With rev-vdW-DF2, we obtain for AlB5N6 in Amm2 (at 4 GPa) a longest Al bond length in the first coordination shell of 1.718 Å and a volumetric strain of -8.489 %.
With PBEsol, we obtain for alpha-Mg3Bi2 a modulus of rigidity (Hill average) of 15.50 GPa, a VRH Young's modulus of 41.22 GPa, an elastic modulus C11 of 64.03 GPa, an elastic modulus C12 of 35.65 GPa, an elastic modulus C13 of 22.68 GPa and an elastic modulus C33 of 72.89 GPa. Experiment gives Mg3Bi2 (P-3m1) a shear modulus of 13.4 GPa (resonant ultrasound spectroscopy) and a Young's modulus of 36 GPa (by resonant ultrasound spectroscopy).
With MACE-MPA-0+D3(BJ) (machine-learned potential), we obtain for monoclinic CuGaI4 (copper gallium iodide) in P2/m a min. optical phonon freq. at Γ (imag. as negative) of 21.35 cm-1.
Calculations on monoclinic CoNiGeO4 in C2/m with PBE+U yield a volume of 10.6 A^3/atom.
With PBEsol, we obtain for monoclinic TaNbAs2P2 in Cm (+2% uniaxial strain along [001]) a unit-cell parameter a of 9.064 Å, a b lattice parameter of 3.285 Å, a cell length c of 13.66 Å, a density of 7.993 g/cm^3, a mean NN distance of 2.519 Å and a shortest Nb–X distance (X in the first shell) of 2.582 Å.
With PBEsol, we obtain for InAlO3 in R32 a static dielectric constant κ of 13.1.
With PBE, we obtain for trigonal Mo3CoPt2Si3 (molybdenum cobalt platinum silicide) in P3m1 a ΔH_f of -0.17 eV/atom.
Calculations on CoFe in Amm2 (-1% uniaxial strain along [001]) with PBE yield a unit-cell parameter a of 2.847 Å, a b lattice parameter of 4.017 Å, a cell length c of 11.93 Å, a density of 8.386 g/cm^3, a mean NN distance of 2.426 Å and a shortest Fe–X distance (X in the first shell) of 2.418 Å. When unstrained CoFe (phase not stated) is measured, the density is 8.3 g/cm³ (Permendur, nominal 50% Co).
Calculations on rhombohedral Fe3Co3S8 (iron cobalt sulfide) in R-3m with PBE yield a volume of 14.6 A^3/atom.
Calculations on Cs2KCrF7 in P4/mbm with PBE+U yield a largest on-site spin moment of 2.000 Bohr magnetons.
Calculations on InP (indium phosphide) (+1% biaxial strain in the (001) plane) with PET-OMat-S (machine-learned potential) (remark: without LO-TO splitting) yield an ω_max(Γ) of 281 cm-1. Experimentally, unstrained InP (zincblende, F-43m) has a highest zone-centre phonon of 308.2 cm⁻¹ (4.2 K, quoted from earlier work).
Calculations on monoclinic Ag2NiSn intermetallic in Pm with r2SCAN (remark: doubtful: it includes the strain energy of another functional's geometry) yield a ΔH_f of 0.08 eV/atom.
With LDA, we obtain for cubic RhCo intermetallic in Pm-3m (remark: not the ground state) a volume of 11.9 A^3/atom.
Calculations on rhombohedral PdCo intermetallic in R-3m with PBE (remark: not the ground state) yield a volume of 13.4 A^3/atom.
With PBEsol, we obtain for orthorhombic HfWTi2O8 (hafnium tungsten titanium oxide) in Cmmm (-3% uniaxial strain along [100], other dimensions held) a density of electronic states g(E) within roughly 0.4 eV on either side of the Fermi level of 0.508 states/eV per atom, a largest on-site spin moment of 0.000 Bohr magnetons and a spin polarization near the Fermi level of 27.28 %.
With r2SCAN, we obtain for chalcopyrite AgAlSe2 in I-42d (remark: without LO-TO splitting) an ω_max(Γ) of 361 cm-1.